At the PET-OMAD-S (machine-learned potential) level, tetragonal HfZrSi$_{2}$Se$_{8}$ in I$\bar{4}$, no. 82 shows an average volume per atom of 21.5 Å^3/atom.
According to r2SCAN, orthorhombic Ti$_{2}$SiGe in Pmc2$_{1}$, no. 26 (1 + 1 superlattice) has an average volume per atom of 15.3 Å^3/atom.
According to LDA, delafossite CuScO2 in R-3m has an average volume per atom of 12.2 Å^3/atom. Experiment gives it a volume of 12.75 Å³/atom (diffraction).
According to r2SCAN, rhombohedral Ti$_{2}$Ru$_{3}$BiSb in R3m, no. 160 (1 + 1 superlattice) has an average volume per atom of 17.3 Å^3/atom.
According to PET-OMat-S (machine-learned potential), tetragonal Rb$_{2}$MnCl$_{4}$ in I4/mmm, no. 139 (remark: not the ground state) has an average volume per atom of 30.5 Å^3/atom. In the lab, it shows a volume of 29.40 Å³/atom (diffraction).
At the PET-OMat-S (machine-learned potential) level, rhombohedral NaRhSe$_{2}$ in R$\bar{3}$m, no. 166 shows an average volume per atom of 20.9 Å^3/atom.
At the PBEsol level, hexagonal Ti in P6/mmm, no. 191 shows an average volume per atom of 16.5 Å^3/atom. Experimentally, Ti (P63/mmc) has a volume of 17.64 Å³/atom (diffraction).
At the PET-MAD-S 1.6 (machine-learned potential) level, tetragonal ZrNbGa in P4/nmm, no. 129 shows an average volume per atom of 19.2 Å^3/atom.
According to LDA, tetragonal MgCu$_{2}$SnSe$_{4}$ in P$\bar{4}$2m, no. 111 has an average volume per atom of 22.9 Å^3/atom.
At the SevenNet-0 (machine-learned potential) level, tetragonal MnFePt$_{2}$Ni$_{4}$ in P$\bar{4}$m2, no. 115 (1 + 1 superlattice) shows an average volume per atom of 12.5 Å^3/atom.
According to SevenNet-l3i5 (machine-learned potential), orthorhombic PbSiGe$_{6}$C$_{2}$ in Imm2, no. 44 (1 + 1 superlattice) has an average volume per atom of 18.7 Å^3/atom.
At the PET-OMat-S (machine-learned potential) level, tetragonal TiRhCu$_{2}$Ni$_{2}$ in P$\bar{4}$m2, no. 115 (2 + 2 superlattice) shows an average volume per atom of 12.4 Å^3/atom.
According to r2SCAN, tetragonal Zn$_{2}$SeS in P$\bar{4}$m2, no. 115 (3 + 3 superlattice) has an average volume per atom of 21.1 Å^3/atom.
According to r2SCAN, delta-Pd$_{2}$Al$_{3}$ in P$\bar{3}$m1, no. 164 has an average volume per atom of 15.9 Å^3/atom.
According to TPSS, Ag2AuIn in P3m1 has an average volume per atom of 18.6 Å^3/atom.
According to r2SCAN, orthorhombic BaPdRuSiGe in C222, no. 21 (2 + 2 superlattice) has an average volume per atom of 21.4 Å^3/atom.
According to r2SCAN, tetragonal U$_{2}$BiSbTe$_{2}$ in P$\bar{4}$m2, no. 115 (1 + 1 superlattice) has an average volume per atom of 30.3 Å^3/atom.
At the r2SCAN level, tetragonal AgGaS$_{2}$ in P$\bar{4}$m2, no. 115 shows an average volume per atom of 21.4 Å^3/atom. Experiment gives AgGaS2 (I-42d) a volume of 21.30 Å³/atom (diffraction).
According to PBEsol, monoclinic Ta$_{2}$NiRh in P2/m, no. 10 (2 + 2 superlattice) has an average volume per atom of 14.7 Å^3/atom.
According to PET-OMat-S (machine-learned potential), monoclinic TaMoVCrC$_{2}$ in Pm, no. 6 (2 + 2 superlattice) has an average volume per atom of 11.9 Å^3/atom.
At the r2SCAN level, orthorhombic Ca$_{2}$CdZnS$_{4}$ in Pmm2, no. 25 shows an average volume per atom of 26.5 Å^3/atom.
According to PBEsol, orthorhombic Sr$_{2}$La$_{2}$LiCuS$_{2}$Te$_{4}$ in Amm2, no. 38 (1 + 1 superlattice) has an average volume per atom of 27.6 Å^3/atom.
According to WC, B2 MoW in Pm$\bar{3}$m, no. 221 (1 + 1 superlattice) has an average volume per atom of 15.7 Å^3/atom.
At the PBEsol level, monoclinic TiIr$_{2}$ in C2/m, no. 12 shows an average volume per atom of 14.3 Å^3/atom.